{"formula": "Nb3C", "sg": "Pmmn", "case": "interstitial P atom", "xc": "r²SCAN", "remark": "with one C atom pushed out of its site, with the framework broken", "interstitial phosphorus binding energy [eV]": -0.33}
{"formula": "ThCr2Si2-type BaRu2As2", "sg": "I4/mmm", "case": "no spin", "xc": "r2SCAN+rVV10", "atomic volume [Å^3/atom]": 21}
{"formula": "Ra4SnSiS8", "sg": "Pmc2_1", "xc": "HSE", "calculated minimum vertical gap between the valence and conduction bands [eV]": 3.44}
{"formula": "Pr3NSe3", "sg": "Pnma", "xc": "r2SCAN+rVV10", "electron effective mass m* [m₀]": 0.53}
{"formula": "holmium ferrite (HoFeO3)", "sg": "Pnma", "xc": "HSE", "E_form [eV atom⁻¹]": -2.8, "measured": "formation enthalpy -2.879 eV/atom (compiled experimental thermochemistry)"}
{"formula": "bismuth orthoborate (BiBO3)", "sg": "P2_1/c", "xc": "r²SCAN", "ε_elec from r2SCAN": 4.20}
{"formula": "CaFe2O4-type strontium indium oxide", "case": "(100) slab", "xc": "r²SCAN", "surface energy γ [J m⁻²]": 1.2}
{"formula": "Cu2HgSiSe2S2", "sg": "C2", "xc": "HSE", "calculated bandgap energy [eV]": 1.2}
{"formula": "CaEu2Zn", "sg": "P4/mmm", "xc": "r2SCAN+rVV10", "E_form [eV atom⁻¹]": -0.1}
{"formula": "Pd6SnSb", "sg": "P4/mmm", "case": "interstitial F", "xc": "r²SCAN", "interstitial fluorine binding energy [eV]": 0.34, "effective volume of one added fluorine atom [Å^3]": 21.7, "change in the cell's net magnetic moment due to a single fluorine interstitial [Bohr magnetons]": 0.00}
{"formula": "Pd2InSe3", "sg": "P-3m1", "xc": "r²SCAN", "modulus of rigidity [GPa]": 23, "modulus of elasticity in tension [GPa]": 61}
{"formula": "YZrRu2", "sg": "P4/mmm", "xc": "r2SCAN+rVV10", "modulus of rigidity [GPa]": 72, "modulus of elasticity in tension [GPa]": 188}
{"formula": "BaZnAs2O7", "sg": "P21/c", "case": "(110) surface", "xc": "r²SCAN", "IP [eV]": 6.8}
{"formula": "GaAlAsP", "sg": "R3m", "case": "interstitial N atom", "xc": "the study of a defect (r2SCAN, against HSE06's band edges)", "E_f(defect) at E_F = (E_V + E_C)/2 for the most favorable chemical potentials [eV]": 3.40, "formation energy of the interstitial with the Fermi level at midgap, referenced to the pure element [eV]": 1.48}
{"formula": "Ca11Pt4In9", "sg": "Cmmm", "xc": "r²SCAN", "K_0 [GPa]": 45}
{"formula": "Sr2PdSn6", "sg": "Cmce", "case": "(203) slab", "xc": "GGA-PBEsol", "work function φ [eV]": 3.6}
{"formula": "kesterite Ag2ZnSiSe4", "xc": "r²SCAN", "modulus of rigidity [GPa]": 16, "modulus of elasticity in tension [GPa]": 44}
{"formula": "Mg2MnGa3", "sg": "Cmcm", "xc": "a learned potential, on slabs that it relaxed and DFT didn't", "area-weighted surface energy of the Wulff shape (MLIP-relaxed slabs, no DFT relaxation) [J m⁻²]": 1.07, "surface area share of the dominant form in the equilibrium morphology (slabs relaxed by ML potential, not DFT) [%]": 23, "flatness of the Wulff construction from slabs optimized with a machine-learned interatomic potential and not with DFT": 1.1, "elongation of the equilibrium crystal shape from slabs relaxed with a machine-learned potential rather than DFT": 1.164, "ECS sphericity from MLFF-relaxed slabs without DFT relaxation": 0.96}
{"formula": "AgCdBr3", "sg": "P2_1", "xc": "r2SCAN+D4", "magnetization M [Bohr magnetons per atom]": 0.0}
{"formula": "VNi12Ge3", "sg": "Im-3m", "xc": "r²SCAN", "E_form [eV atom⁻¹]": -0.2}
{"formula": "AgV3O8", "sg": "C2/m", "xc": "r2SCAN+rVV10", "E_form [eV atom⁻¹]": -2.2}
{"formula": "La2InO2", "sg": "I4/mmm", "xc": "HSE", "calculated minimum vertical gap between the valence and conduction bands [eV]": 0.18}
{"formula": "Pb18TiSiO22", "sg": "I4", "case": "(101) slab", "xc": "r2SCAN+rVV10", "surface energy γ [J m⁻²]": 0.6}
{"formula": "Y6Ni2Hg", "sg": "Immm", "xc": "r²SCAN", "modulus of rigidity [GPa]": 22, "modulus of elasticity in tension [GPa]": 59}